{"compound": "YHfFe4", "space_group": "F-43m, no. 216", "method": "r²SCAN", "volume [Å^3/atom]": 15.5}
{"compound": "Li2CuN", "space_group": "Cmcm, no. 63", "method": "HSE", "calculated energy gap [eV]": 0.70}
{"compound": "NaCeO2", "space_group": "I4_1/amd, no. 141", "method": "r²SCAN", "formation enthalpy [eV/atom]": -2.90}
{"compound": "KNaPtH4", "space_group": "Pmmm, no. 47", "method": "r2SCANh", "calculated energy gap [eV]": 1.47}
{"compound": "VMn4CoAl2", "space_group": "R3m, no. 160", "method": "r²SCAN", "shear modulus of elasticity [GPa]": 44, "Young's modulus [GPa]": 115}
{"compound": "Bi-I", "experiment": "density 9.78 g/cm³, cohesive energy 2.18 eV per atom (rhombohedral)", "method": "r2SCAN+rVV10", "ρ_calc [g/cm^3]": 9.77, "energy above the convex hull of competing phases [meV atom⁻¹]": 0, "energy of cohesion [eV/atom]": 2.55, "Fermi-level density of states [per eV per atom]": 0.07}
{"compound": "CaBi2SeS3", "space_group": "R3m, no. 160", "method": "HSE06+D3", "total magnetic moment per atom [Bohr magnetons per atom]": 0.00}
{"compound": "CoFeO(AsO4)", "space_group": "C2/c, no. 15", "method": "r2SCAN+U", "ρ_calc [g/cm^3]": 4.72}
{"compound": "MgNi11H6", "space_group": "P31m", "method": "GGA-PBE", "formation enthalpy [eV/atom]": -0.03}
{"compound": "ordered Ba0.45Sr0.55O", "space_group": "R-3m, no. 166", "method": "G₀W₀@r2SCAN", "smallest vertical quasi-particle gap at the G₀W₀ level with an r²SCAN reference [eV]": 3.79, "ΔEg (direct minus fundamental, G0W0 from r²SCAN) [eV]": 0.00}
{"compound": "Ti2TcCoB2", "space_group": "P2_1/m, no. 11", "method": "GGA-PBEsol", "total magnetic moment per atom [Bohr magnetons per atom]": 0.00}
{"compound": "RbMgAs", "space_group": "P2_13, no. 198", "method": "r²SCAN", "formation enthalpy [eV/atom]": -0.66}
{"compound": "ThHfPt2", "space_group": "Pnma, no. 62", "system": "without spin polarization", "method": "r²SCAN", "ρ_calc [g/cm^3]": 15.43, "energy of cohesion [eV/atom]": 7.15, "Fermi-level density of states [per eV per atom]": 0.568}
{"compound": "Ba2MgHg3Bi4", "space_group": "P-4m2, no. 115", "method": "r2SCAN+rVV10", "volume [Å^3/atom]": 32.1}
{"compound": "TmPd2Sb", "space_group": "Fm-3m, no. 225", "system": "compare: mixture", "method": "GGA-PBE", "remark": "4f levels left out", "DFT-PBE atomic volume [Å^3/atom]": 19.37, "energy of formation calculated with the PBE functional [eV/atom]": -0.857}
{"compound": "BiNiO3", "space_group": "R3c, no. 161", "method": "r2SCAN+U", "ρ_calc [g/cm^3]": 9.06, "energy above the convex hull of competing phases [meV atom⁻¹]": 74, "Fermi-level density of states [per eV per atom]": 0.15}
{"compound": "Ba3FeO5", "space_group": "Fmmm, no. 69", "method": "r2SCAN+U", "remark": "the magnetic order is undecided", "maximum local moment m_max [μB]": 3.16, "saturation magnetization [T]": 0.30, "abs((N_↑ − N_↓)/(N_↑ + N_↓)) at EF [%]": 100, "lowest energy among non-FM spin configurations, referenced to FM [meV per magnetic atom]": 1}
{"compound": "PmCuGe", "space_group": "P-6m2", "method": "r²SCAN", "ρ_calc [g/cm^3]": 7.57, "energy above the convex hull of competing phases [meV atom⁻¹]": 36, "Fermi-level density of states [per eV per atom]": 0.41}
{"compound": "YHfO2N", "space_group": "P1", "method": "r²SCAN", "formation enthalpy [eV/atom]": -3.11}
{"compound": "Sr2VO3Br", "space_group": "Pmmn, no. 59", "method": "r2SCAN+U+rVV10", "maximum local moment m_max [μB]": 1.40, "saturation magnetization [T]": 0.00, "lowest energy among non-FM spin configurations, referenced to FM [meV per magnetic atom]": -44}
{"compound": "ScVCl2F4", "space_group": "P1, no. 1", "method": "r2SCANh", "volume [Å^3/atom]": 16.1}
{"compound": "AlSbO4", "space_group": "Pnc2, no. 30", "method": "GGA-PBE", "volume [Å^3/atom]": 10.4}
{"compound": "Na3Li4Cu2Cl11", "space_group": "P-1", "method": "r²SCAN", "maximum local moment m_max [μB]": 0.58, "saturation magnetization [T]": 0.00, "lowest energy among non-FM spin configurations, referenced to FM [meV per magnetic atom]": -6}
{"compound": "2H-ZnS", "experiment": "band gap 3.91 eV (2H, 2 K, gap at Gamma)", "method": "G0W0 with the Wannier-Mott model (from r2SCAN)", "remark": "with the Wannier-Mott model standing in for that equation", "calculated G0W0+BSE optical gap [eV]": 3.69}
{"compound": "K2AgAuBr6", "space_group": "P2_1/c, no. 14", "method": "r2SCAN+rVV10", "formation enthalpy [eV/atom]": -0.98}
{"compound": "Mg2SbN3", "space_group": "Cm, no. 8", "method": "HSE", "calculated smallest valence-to-conduction band separation at the same k-point [eV]": 1.86}
{"compound": "CoV2O6", "space_group": "C2, no. 5", "experiment": "CoV2O6 (P-1): volume 11.04 Å³/atom (diffraction)", "method": "r2SCAN+U", "volume [Å^3/atom]": 16.6}
{"compound": "PbBiCuFe2S6", "space_group": "Cm, no. 8", "system": "transition: Néel", "method": "r2SCAN fit to orders", "T_N^MF (total-energy mapping) [K]": 1685, "Weiss constant from a fit to ordered spin states [K]": -1605, "magnon band width W_mag (fit to spin configurations) [meV]": 194, "spin-wave velocity vsw from exchange constants fitted to different magnetic orders [km s⁻¹]": 73.8}
{"compound": "Ca3SbP", "space_group": "Pm-3m, no. 221", "method": "AFQMC on the volume (against r2SCAN+rVV10)", "volume correction ΔV/V from AFQMC [%]": 0.8}
{"compound": "alpha-TeO2", "space_group": "P4_12_12, no. 92", "experiment": "formation enthalpy -77.69 kcal/mol (298 K)", "method": "r²SCAN", "formation enthalpy [eV/atom]": -1.06}
{"compound": "Cr3OsB2", "space_group": "Cm, no. 8", "method": "r²SCAN", "maximum local moment m_max [μB]": 2.05, "saturation magnetization [T]": 0.36, "abs((N_↑ − N_↓)/(N_↑ + N_↓)) at EF [%]": 43, "lowest energy among non-FM spin configurations, referenced to FM [meV per magnetic atom]": -68}
{"compound": "YCu4O8Cl", "space_group": "I4/mmm, no. 139", "method": "r²SCAN", "maximum local moment m_max [μB]": 0.22, "saturation magnetization [T]": 0.12, "abs((N_↑ − N_↓)/(N_↑ + N_↓)) at EF [%]": 100, "lowest energy among non-FM spin configurations, referenced to FM [meV per magnetic atom]": 5}